With r2SCAN+rVV10, we obtain for Ag3HfF7 [Cm] a formation enthalpy of -2.5 eV atom⁻¹.
With r2SCAN, we obtain for the (10-2) facet of beta-lithium boronitride a surface energy γ of 0.7 J/m².
Calculations on Ti2SnO6 [P-31m] with r2SCAN+rVV10 yield an incompressibility of 227 GPa.
With the study of a defect in HSE06 (with r2SCAN's lattice and size correction), we obtain for F on O's site in Y2MoO6 [C2/c] a HSE06 depth of the defect's deepest level from the nearer band edge of 0.75 eV and a dopant donor level below the CBM (HSE06) of 0.75 eV.
With r2SCAN, we obtain for the (231) facet of ScAg4 [I4/m] a workfunction of 4.2 eV.
Calculations on LiMg3Pt4 [P4/mmm] with r2SCAN yield an incompressibility of 131 GPa.
With r2SCAN, we obtain for the (21-31) facet of Hf3Ru3GeAs2 [P-62m] a surface energy γ of 1.8 J/m².
Calculations on Na2CoGeO4 [Pmn2_1] with r2SCAN+U yield a net magnetization of 0.0 μ_B/atom.
With r2SCAN+U, we obtain for the (011) facet of Sr16Ni15IrO48 [P-1] a surface energy γ of 1.1 J/m².
With HSE06, we obtain for Cd2Ge2AsP3 [C2] a computed smallest direct gap of 1.43 eV and a computed band gap with SOC of 1.41 eV.
With an optimally tuned hybrid (PBE-based), we obtain for Ga2SiTe [I-42d] a tuned short-range Fock exchange fraction α of 23.1 % and a spread of the WF selected for tuning of 2.73 Å².
With RPBE, we obtain for the (111) facet of Ti2Ir6B [Fm-3m] a ΔE_H (RPBE) of -0.658 eV.
With r2SCAN, we obtain for the (11-1) surface of AuGe2Si21O48 [C2] (remark: may be polar) a surface energy γ of 1.4 J/m².
Calculations on the (110) facet of Ti2V2Co [I4/mmm] with RPBE yield a ΔE_N (RPBE) of -2.58 eV.
Calculations on Si53C [F-43m] with HSE06 yield a D_calc of 2.34 g cm⁻³ and an energy above the lowest-energy combination of other phases of 42 meV atom⁻¹.
Calculations on Zn2TeO5 [C2/c] with DD-r2SCANH with spin-orbit coupling yield a bandgap difference (lowest direct − fundamental, DD-r2SCANH) of 0.16 eV.
With r2SCAN+rVV10, we obtain for Sr3Zr2O7 [I4/mmm] a V/N of 15 Å3/atom.
With r2SCAN, we obtain for La2HfO5 [Pnma] an elongation of the Wulff shape of 1.1, a Wulff shape flatness of 1.07, a surface area fraction of the dominant form on the equilibrium crystal shape of 46 %, a weighted surface energy γ̄ (Wulff shape) of 0.934 J/m², a formation energy at a particle size of 5 nm of -3.638 eV atom⁻¹ and a Wadell sphericity of the Wulff polyhedron of 0.89.
Calculations on NiInSb [F-43m] with r2SCAN+rVV10 yield a D_calc of 8.26 g cm⁻³, an energy above the lowest-energy combination of other phases of 48 meV atom⁻¹, a cohesive energy of 3.64 eV atom⁻¹ and a density of states at the Fermi level of 0.34 per eV per atom.
Calculations on Bi3TaO7 [C2221] with HSE06 yield a HSE06 Fermi surface complexity factor for electrons of 2.1, a minimum eigenvalue of the electron effective mass tensor at the HSE06 level of 1.44 m₀, a HSE06 electron effective mass along the heaviest direction of 2.18 m₀, a min[E_CB2(k) − E_CB1(k)] for k near the CBM (HSE06) of 0.11 eV, an assured electron Fermi-surface complexity factor Nv*K* at the HSE06 level of 0.9 and an assured electron density-of-states effective mass (HSE06) of 1.09 m₀.
Calculations on VZnAl2 [I4/mmm] with r2SCAN yield a V/N of 15 Å3/atom.
With r2SCAN, we obtain for LuFe2Co [R-3m] a D_calc of 9.72 g cm⁻³, an energy above the lowest-energy combination of other phases of 35 meV atom⁻¹, a cohesive energy of 4.71 eV atom⁻¹ and a density of states at the Fermi level of 0.42 per eV per atom.
Calculations on Sr3Cu2Ge3 [Cmcm] with r2SCAN yield a V/N of 25 Å3/atom.
Calculations on YHf3N4 [Pm-3m] with r2SCAN yield a formation enthalpy of -1.9 eV atom⁻¹.
With r2SCAN, we obtain for an interstitial O atom (O_i) in TiGeSi [C2/c] an O binding energy (one added atom) of 1.36 eV, a relaxation volume of one O interstitial of 8.9 Å³ and a change in total cell magnetisation on addition of one oxygen atom of 0.00 μ_B.
Calculations on the (001) surface of MnFe2Co3 [P4/mmm] with r2SCAN yield a H2O adsorption energy (r2SCAN) of -0.58 eV, a NH3 adsorption energy (r2SCAN) of -0.82 eV and an adsorption energy of H2O relative to that of NH3 at the r²SCAN level of 0.249 eV.
Calculations on La3O3Se [C2/m] with r2SCAN (remark: the magnetic order is undecided) yield a net magnetization of 0.1 μ_B/atom.
With r2SCAN+rVV10, we obtain for Sc5Sb4S [I4/mmm] a modulus of rigidity of 45 GPa and a modulus of elasticity of 114 GPa.
With r2SCAN+rVV10, we obtain for Ba2GaHP4O14 [P-1] a D_calc of 4.22 g cm⁻³, an energy above the lowest-energy combination of other phases of -17 meV atom⁻¹ and a cohesive energy of 5.55 eV atom⁻¹.
Calculations on 1T-platinum disulphide with r2SCAN+D4 yield a V/N of 19 Å3/atom. Experiment gives PtS2 (P-3m1) a volume of 18.26 Å³/atom (diffraction).
Calculations on Ba3Sn2P4 [P2_1/c] with r2SCAN+rVV10 yield a D_calc of 4.63 g cm⁻³, an energy above the lowest-energy combination of other phases of -35 meV atom⁻¹ and a cohesive energy of 4.05 eV atom⁻¹.
Calculations on the (31-1) facet of Zr2Ti2N3 [C2/m] with r2SCAN yield a CO adsorption energy (r2SCAN) of -2.412 eV.